Calculated properties

crystal, symmetry, case, observed, method, remark, V/N [Å^3/atom]
SrCaRh₄Sn₄ intermetallic, No. 65, -, -, r2SCAN+rVV10, -, 21.9
Mg4SnZnO6, C2/m, -, -, r2SCAN+D3(BJ)-ATM, -, 10.5
Mg₂STe, No. 160, "biaxial ε∥ = +1.5%, (0001) plane", -, PET-MAD-S 1.6 (machine-learned potential), -, 28.3
bismuth yttrium fluoride BiYF₆, No. 225, -, -, r2SCAN, -, 21.9
Ga₄Te₃Se, No. 156, -, -, r2SCAN+D3(BJ), -, 29.0
AgCu5, P4/mmm, -, -, HSE06, -, 13.0
Zr₃C₂N, No. 139, -, -, HISS, -, 12.5
Cd2Zn3Se5, R3m, -, -, PBEsol, -, 24.6
Zr₂CO, No. 166, -, -, OFR2, -, 12.5
Ba4SeTe3, Pmmm, at 1.5 GPa, -, PBEsol, -, 38.6
rock-salt zirconium(IV) carbide, No. 225, uniaxial strain ∥ [111]: -2%, "unstrained ZrC (Fm-3m): volume 12.98 Å³/atom (298 K, diffraction)", rSCAN, -, 12.9
manganese aluminum fluoride MnAlF₅, No. 71, "biaxial ε∥ = +2.4%, (100) plane", unstrained MnAlF5 (Cmcm): volume 12.03 Å³/atom (diffraction), WC, -, 12.8
hafnium zinc nitride Hf₂ZnN, No. 166, "biaxial ε∥ = -1.2%, (0001) plane", -, r2SCAN, -, 15.2
MgPt₂Zn₃ intermetallic, No. 191, -, -, PET-OMat-S (machine-learned potential), -, 16.7
SrZnP, C2/m, -, -, r2SCAN+SOC, -, 23.6
TiWV2Ge2, P4mm, -, -, PET-MAD-S 1.6 (machine-learned potential), -, 14.6
LaAgGa₂ intermetallic, No. 166, -, -, HSE06, -, 22.8
magnesium zinc oxide MgZn₂O₃, No. 36, -, -, PBEsol, -, 11.8
lead tin telluride Pb₄SnTe₅, No. 71, -, -, PET-OMAD-S (machine-learned potential), -, 33.0
MnPt2, Immm, -, -, PBEsol, not the ground state, 14.3
LaScRh intermetallic, No. 129, -, -, PBEsol, -, 23.0
YCo₂BGe, No. 107, -, -, LDA, -, 12.7
Ti3Pt4, I4/mmm, +0.8% uniaxial strain along [100], -, MEAM (force field), -, 15.8
calcium lanthanum nickel silicide CaLaNi₂Si₄, No. 38, pressurized to 6 GPa, -, OFR2, -, 16.3